orthorhombic perovskite LaScO3: calculated and measured properties

Density. Calculations give 5.81 g/cm³ with HSE06 hybrid DFT, 5.81 g/cm³ with PBE0, 5.83 g/cm³ with r2SCAN+rVV10, 5.8 g/cm³ with derived from the RPA on the volume (on r2SCAN's orbitals), 5.673 g/cm³ with DFT (PBE), 5.78 g/cm³ with r2SCAN meta-GGA, 5.876 g/cm³ with DFT (PBEsol), 5.81 g/cm³ with r2SCANh, 6.025 g/cm³ with DFT-LDA and 5.78 g/cm³ with r2SCAN+U. Experiment gives 5.786 g/cm³ (perovskite, from unit-cell volume).

Melting point. Calculations give 2372 K with PET-MAD, by thermodynamic integration, by a universal potential. In the lab it is 2660 K.

Volume. Calculations give 13.06 Å³/atom with PET-OMAD-S+D3(BJ) (machine-learned potential), 13.23 Å³/atom with SCAN+rVV10, 13.25 Å³/atom with PBE0, 13.32 Å³/atom with r2SCAN meta-GGA, 13.59 Å³/atom with CHGNet 0.3.0 (machine-learned potential), 13.25 Å³/atom with HSE06 hybrid DFT, 13.26 Å³/atom with r2SCANh, 12.78 Å³/atom with DFT-LDA, 13.65 Å³/atom with LAK, 13.55 Å³/atom with DFT (PBE), 13.08 Å³/atom with DFT (PBEsol), 12.89 Å³/atom with HSE06+D3, 13.39 Å³/atom with optB88-vdW and 13.29 Å³/atom with the RPA on the volume (on r2SCAN's orbitals). Experiment gives 13.31 Å³/atom (diffraction).